Simulation summary

With SevenNet-l3i5 (machine-learned potential), we obtain for ordered Mg0.5Zn0.5O (P3m1) (biaxial ε∥ = +1.5%, (0001) plane) an E(ε) − E(0) of 3.236 meV/atom and a mean biaxial stress (tension positive) of 2.726 GPa. Calculations on HfZrSe4 (I-4m2) with PBE (remark: doubtful: the gap is so narrow that the bands may be crossed or inverted) yield a theoretical Eg^dir of 0.402 eV. Calculations on ScNbO4 (P-4m2) with MACE-MPA-0 (machine-learned potential) (remark: without LO-TO splitting) yield a maximum zone-center phonon frequency (no LO-TO splitting) of 613 cm^-1. With PBE, we obtain for open-framework Si (Si24) an incompressibility of 77 GPa. When Si (Cmcm) is measured, the bulk modulus is 91 GPa (powder, synchrotron X-ray diffraction in a diamond anvil cell). Calculations on GeSn2N4 (P21/m) (-1% strain applied along the [001] axis) with AM05 yield a theoretical Eg^dir of 0.334 eV. With PET-OMat-S+D3(BJ) (machine-learned potential), we obtain for InSb3Se2Te4 (Cm) a V/N of 29.5 Å³/atom. Calculations on NaScTe2 (I4/mcm) with LDA yield a hole conductivity effective mass (directional harmonic mean) of 0.527 m₀. With MACE-MPA-0 (machine-learned potential), we obtain for ordered W0.25Mo0.75N (P-6m2) (-1.5% strain applied along the [0001] axis) a V/N of 9.9 Å³/atom. With MACE-MPA-0 (machine-learned potential), we obtain for TiPtSi (Pnma) (+1.2% biaxial strain in the (100) plane) a V/N of 15.2 Å³/atom. Calculations on PbHgSSe (Pmm2) with LDA yield a D(E) averaged from about 0.2 eV below to about 0.2 eV above EF of 0.172 states/eV per atom and an average Fermi velocity of 6.040 10⁵ m/s. With rigid-ion Morse (force field), we obtain for A-type Sc2O3 (+3.6% strain along [11-20], no Poisson relaxation) an E(ε) − E(0) of 12.14 meV/atom and a uniaxial stress σ (positive in tension) of 8.842 GPa. With PBE+D3(BJ), we obtain for W4S5Se3 (P3m1) a density of 8.570 g/cc, an average nearest-neighbour interatomic distance of 2.451 Å, a lattice constant a of 3.199 Å, a lattice parameter c of 24.76 Å and a mean W-site bond distance (CN = 6) of 2.456 Å.